DFT (PBEsol) gives cuprite Cu2O (at 5 GPa) (remark: without LO-TO splitting) a highest Γ-point phonon frequency of 693 cm^-1. In experiments on Cu2O (cuprite, Pn-3m) at ambient pressure, the highest zone-centre phonon is 605 cm⁻¹ (single crystal, infrared reflectance with Kramers-Kronig transformation).
PET-OMat-S (machine-learned potential) gives GaAuO2 (space group R-3m) (remark: without LO-TO splitting) a highest Γ-point phonon frequency of 625 cm^-1.
PET-OMat-S (machine-learned potential) gives Mg3P2 (space group P-3m1) (remark: without LO-TO splitting) a highest Γ-point phonon frequency of 331 cm^-1.
BLYP predicts that B2 IrAl (space group Pm-3m) (remark: without LO-TO splitting) has a highest Γ-point phonon frequency of 233 cm^-1.
DFT (PBEsol) predicts that wurtzite CdS (at 2 GPa) (remark: without LO-TO splitting) has a highest Γ-point phonon frequency of 310 cm^-1. In the lab, CdS (F-43m) shows a highest zone-centre phonon of 246 cm⁻¹ (film, 4.1 nm, 100 K, in situ resonant Raman).
DFT (PBEsol) gives AlB2-type VB2 (space group P6/mmm) (+1.5% uniaxial strain along [11-20], other dimensions held) (remark: without LO-TO splitting) a highest Γ-point phonon frequency of 929 cm^-1.
PET-OMAD-S (machine-learned potential) predicts that CaCo2Ge2 (space group I4/mmm) (remark: without LO-TO splitting) has a highest Γ-point phonon frequency of 305 cm^-1.
DFT-LDA gives Al2CuNi (space group P-6m2) (remark: without LO-TO splitting) a highest Γ-point phonon frequency of 360 cm^-1.
DFT (PBEsol) predicts that Ga3AlAs4 (space group I-42m) (remark: without LO-TO splitting) has a highest Γ-point phonon frequency of 355 cm^-1.
DFT (PBE) gives 3R-InCuO2 (at 3 GPa) (remark: without LO-TO splitting) a highest Γ-point phonon frequency of 646 cm^-1. Experimentally, InCuO2 (3-layer polytype, R-3m) at ambient pressure has a highest zone-centre phonon of 678 cm⁻¹ (powder, Raman).
PET-OMAD-S (machine-learned potential) gives purple plague (AuAl2) (space group Fm-3m) (remark: without LO-TO splitting) a highest Γ-point phonon frequency of 260 cm^-1.
DFT (PBEsol) gives AlY2ScN4 (space group Cmmm) (on the lattice of ScIn2AlN4) (remark: without LO-TO splitting) a highest Γ-point phonon frequency of 757 cm^-1.
PET-OMAD-S (machine-learned potential) predicts that TaMo3 (space group Cmmm) (remark: without LO-TO splitting) has a highest Γ-point phonon frequency of 248 cm^-1.
DFT (PBEsol) gives diamond (C) (at 12 GPa) (remark: without LO-TO splitting) a highest Γ-point phonon frequency of 1343 cm^-1. In experiments on C (diamond, Fd-3m) at ambient pressure, the highest zone-centre phonon is 1332 cm⁻¹ (single crystal, Raman).
DFT (PBEsol) gives WSi (space group Pm-3m) (remark: without LO-TO splitting) a highest Γ-point phonon frequency of 285 cm^-1.
PET-OMat-S (machine-learned potential) predicts that YAu (space group Pm-3m) (on the lattice of MgY) (remark: without LO-TO splitting) has a highest Γ-point phonon frequency of 34 cm^-1.